Calculated properties

crystal	space group	case	functional	remark	volume [Å³/atom]	experimental value
LaLiOS	P4/nmm	-	MACE-MPA-0 (machine-learned potential)	-	17.6	-
B1 zirconium(III) nitride	-	-	GGA-PBEsol	-	11.8	volume 11.99 Å³/atom (diffraction)
HfTi2VO8	Pm	under uniaxial strain of +1.6% in the [100] direction	GGA-PBEsol	-	10.8	-
Ni2In2Bi	P3m1	-	GGA-PBE	-	20.1	-
B2AsSb	P3m1	-	PET-OMAD-S (machine-learned potential)	-	15.7	-
Sr4ScNbO8	C2/m	-	GGA-PBE	-	15.0	-
Nb4S5Se3	P3m1	+3% biaxial strain in the (0001) plane	GFN1-xTB (tight binding)	-	17.3	-
EuZnSi	Immm	-	GGA-PBEsol	-	20.5	EuZnSi (P63/mmc): volume 23.02 Å³/atom (diffraction)
SnGe2C	P3m1	-	vdW-DF	-	22.0	-
CaCoO3	Pm-3m	at 8 GPa	GGA-PBEsol	-	9.8	-
ordered Ga0.6Al0.4As	Imm2	-	PET-OMAD-S (machine-learned potential)	-	22.8	-
SnGe4Se2Te3	I4mm	-	GGA-PBE	-	27.7	-
CaCu2O2	I41/amd	+2% (001) biaxial strain	GGA-PBE	-	13.9	-
zinc silicon nitride	R3m	at 9 GPa	PBE+D3(BJ)	-	10.1	-
Si2GeO6	C2	under uniaxial strain of +1% in the [010] direction	GGA-PBE	-	13.6	-
TaZr3N4	R-3m	-	GGA-PBE	-	11.8	-
K5CuSe3	P-62m	-	GGA-PBEsol	-	34.8	-
SnSi5C4Ge2	P3m1	-1.5% biaxial strain in the (10-10) plane	GGA-PBE	-	14.3	-
TlAlNP	R3m	at 3 GPa	GGA-PBEsol	-	16.5	-
TiTa3Mo4	Cmm2	+1% biaxial strain in the (010) plane	PET-OMat-S (machine-learned potential)	-	16.9	-
PtGa4	Ccce	-	GGA-PBEsol	-	17.7	-
SnC7	P-43m	-	r²SCAN	-	8.1	-
TaSbSe5	Pm	-	optB88-vdW	-	35.1	-
Fe5ZnO8	F-43m	under uniaxial strain of +1% in the [111] direction	GGA-PBEsol	not the ground state	9.4	-
L12 Fe3Ni	Pm-3m	-	GGA-PBEsol	-	10.5	-
In2Ga2AlN5	Imm2	-	GGA-PBE	-	13.1	-
anti-Ruddlesden-Popper Ba4Sb2O	I4/mmm	-	RPBE	-	37.9	volume 33.55 Å³/atom (diffraction)
GdS	Fm-3m	-	GGA-PBEsol	not the ground state	21.1	-
Pb2HfTaO6	P4/mmm	-	GGA-PBEsol	-	13.6	-
hcp metallic silver	P63/mmc	-	SevenNet-0 (machine-learned potential)	-	18.1	volume 17.81 Å³/atom (diffraction)
CuAu-ordered In0.5Ga0.5P	P-4m2	-	SevenNet-l3i5 (machine-learned potential)	-	23.5	-
Pt8GeSi7	Pm	-	GGA-PBEsol	-	15.1	-